Simulation summary

Crystal  Space group  Case  Method  Remark  Result  lab value
cubic nickel diphosphide  -  -  r²SCAN  -  average volume per atom 13 Å3/atom  NiP2 (C2/c): volume 14.59 Å³/atom (diffraction)
Na4CuAuSb2  C2/m  -  r2SCAN+rVV10  -  CBM effective mass 0.35 m_0  -
CaY2GeCl4  P-3m1  gap: G0W0, wavelength: 1064, thickness: 500  r2SCAN with independent particles and G0W0's gap, where absorption reaches 1 per μm  by direct transitions alone, 0.46 eV above the indirect gap  photon energy at α = 1 × 10⁴ cm⁻¹ 1.39 eV  -
Cs2ScInBr6  Fm-3m  -  r2SCAN+rVV10  -  ρ 4.04 g/cc; energy relative to competing phases 39 meV/atom; atomization energy per atom 3.51 eV atom⁻¹  -
SrBeF4  P21/c  -  r²SCAN  -  ρ 3.77 g/cc; energy relative to competing phases -54 meV/atom  -
Rb5TaCu2P4  P21/c  -  r²SCAN  -  ρ 3.95 g/cc; energy relative to competing phases 18 meV/atom; atomization energy per atom 3.25 eV atom⁻¹  -
Cs2Mo3As3  P-6m2  -  PBEsol, Reuss's bound at 300 K  -  bulk modulus in the Reuss approximation at 300 K calculated with the PBEsol functional 30.8 GPa  -
chromium sulfide chloride (CrSCl)  I41md  -  r2SCAN+rVV10  -  electron density-of-states effective mass 1.60 m_0; minimum directional electron effective mass 0.90 m_0; electron effective mass in the heaviest direction 1.42 m_0; interband spacing to the next-higher band at the electron band edge 0.03 eV; valence-band DOS effective mass 6.79 m_0; hole effective mass in the lightest direction 3.16 m_0  -
Li2TlAlS4  I-4  -  a calculation of effective masses (r2SCAN on HSE06's structure, without spin-orbit coupling)  -  ⟨m_h*⟩ 1.49 m_0; electron density-of-states effective mass 0.50 m_0; minimum directional electron effective mass 0.45 m_0; electron effective mass in the heaviest direction 0.76 m_0; interband spacing to the next-higher band at the electron band edge 1.78 eV; valence-band DOS effective mass 5.27 m_0  -
Mo2Ir2C  R-3m  -  r²SCAN  -  average volume per atom 13 Å3/atom  -
CaMgGaN  Pmmn  -  r2SCAN+rVV10  -  energy width ΔE of the transparent range above the lowest plasmon resonance 0.00 eV; width of the spectral range with hyperbolic behavior 1.13 eV; C* value in CIELAB colour space 2; CIE L* 77; colour coordinate a* -2; b* component in CIE L*a*b* color space 0.00  -
Th3RuBe2Al3  P-62m  -  r²SCAN  -  average volume per atom 20 Å3/atom  -
CsRb4SbTe  P4/mmm  -  r2SCAN+rVV10  -  average volume per atom 46 Å3/atom  -
LaPaO4  P4/mmm  -  r2SCAN, of the electrons alone, at long wavelengths  -  refr. index 2.271; birefringence 0.083  -
RbRhP  P4/nmm  -  r²SCAN  -  √⟨v_F²⟩ 4.42 10⁵ m/s; r2SCAN plasma frequency anisotropy ω_p,max − ω_p,min 2.75 eV  -
magnesium sulphide (MgS)  F-43m  temperature: 300  Boltzmann equation in PET-MAD (on a structure that the potential relaxed and DFT didn't)  -  Λ_50 at 300 K (phonon BTE, MLIP) 69.0 nm  -
Sr2RhH4  I4/mmm  -  PBEsol  -  lowest principal resistivity ρ_min at 300 K (phonon scattering only) 12.68 μΩ·cm; ratio of the largest to the smallest principal resistivity 2.94; phonon-limited electrical resistivity at 77 K from the Ziman formula 2.40 μΩ·cm; phonon-limited TCR at 300 K 0.449 % per K; Drude relaxation time at 300 K 26.3 fs; plasma frequency (PBEsol) 3.38 eV  -
CaBeSi2  Cmcm  -  r2SCAN+rVV10  -  magnetic moment per atom 0.0 μB/atom  -
CaGa2SiO6  P21/c  -  r²SCAN  -  high-frequency dielectric constant ε_∞ (r2SCAN) 3.31  -
InTa2S4  Imm2  -  r²SCAN  -  ρ 6.48 g/cc; atomization energy per atom 5.41 eV atom⁻¹; total density of states (TDOS) at E_F 0.316 per eV per atom  -
RbAuCl3  C2/m  -  r2SCAN+rVV10 with independent particles and HSE06's gap, where absorption reaches 1 per μm  by direct transitions alone, 0.09 eV above the indirect gap  photon energy at α = 1 × 10⁴ cm⁻¹ 0.96 eV  -
SrCaPb2S4  P4/nmm  -  r²SCAN  -  effective hole mass m_h* along the direction of largest mass 31.55 m_0; splitting between the top two valence bands at the VBM 0.02 eV; smallest splitting between the lowest and next conduction bands near the conduction band minimum 0.00 eV; minimum splitting between the top two valence bands near the VBM 0.00 eV; energy separation between the CBM and the opposite-spin conduction band edge 0.00 eV; energy separation between the VBM and the opposite-spin valence band edge 0.00 eV  -
Na2CdCl4  Pbam  -  r2SCAN+rVV10  -  formation enthalpy -1.8 eV atom⁻¹  -
Li2CoIn  F-43m  no spin  r²SCAN  -  formation enthalpy 0.1 eV atom⁻¹  -